| Crystal | Space group | Case | Functional | Remark | Result | observed |
|---|---|---|---|---|---|---|
| orthorhombic Ni<sub>2</sub>Si<sub>2</sub>Y<sub>3</sub> | Pbcm, no. 57 | - | DFT (r2SCAN) | the magnetic order is undecided | net spin moment 0.10 Bohr magnetons per atom | - |
| tetragonal AlCu<sub>2</sub>GaTe<sub>4</sub> | I-4, no. 82 | - | DFT (r2SCAN) | - | net spin moment 0.00 Bohr magnetons per atom | - |
| hexagonal BBaFO<sub>3</sub>Zn | P-6, no. 174 | - | DFT (r2SCAN) | - | bulk modulus B 92 GPa | - |
| rhombohedral RbSbTe<sub>2</sub> | R-3m, no. 166 | - | hybrid DFT (HSE06) | - | calculated band gap E<sub>g</sub> 1.18 eV | - |
| orthorhombic As<sub>3</sub>CsGe<sub>3</sub> | Pnma, no. 62 | - | r2SCAN+rVV10 | - | mean atomic volume 27.2 Å^3/atom | - |
| corderoite (Cl<sub>2</sub>Hg<sub>3</sub>S<sub>2</sub>) | - | (301) face | r2SCAN+rVV10 | - | specific surface energy 0.45 J/m² | - |
| monoclinic SSe<sub>3</sub>Sn<sub>3</sub> | P2<sub>1</sub>/m, no. 11 | - | DFT (r2SCAN) | - | bulk modulus B 16 GPa | - |
| chalcopyrite As<sub>2</sub>MgSi | I-42d, no. 122 | - | hybrid DFT (HSE06) | - | calculated lowest direct bandgap 1.78 eV | optical gap = 1.83 eV (at an unstated temperature) |
| orthorhombic H<sub>2</sub>Sr | - | - | DFT (r2SCAN) | - | reaction energy for H<sub>2</sub> evolution 1.98 eV per molecule; weight fraction released as H<sub>2</sub> in the first step 2.25 % | - |
| trigonal PbSiTe<sub>3</sub> | P-31m, no. 162 | - | r2SCAN+rVV10 | - | bulk modulus B 26 GPa | - |
| V5Te8 | C2/m | - | DFT (r2SCAN) | - | elastic shear modulus 32 GPa; Young's modulus 79 GPa | - |
| tetragonal Ca<sub>2</sub>OP<sub>2</sub>Sr<sub>2</sub> | I4/mmm, no. 139 | (001) face | r2SCAN+rVV10 | - | specific surface energy 0.65 J/m² | - |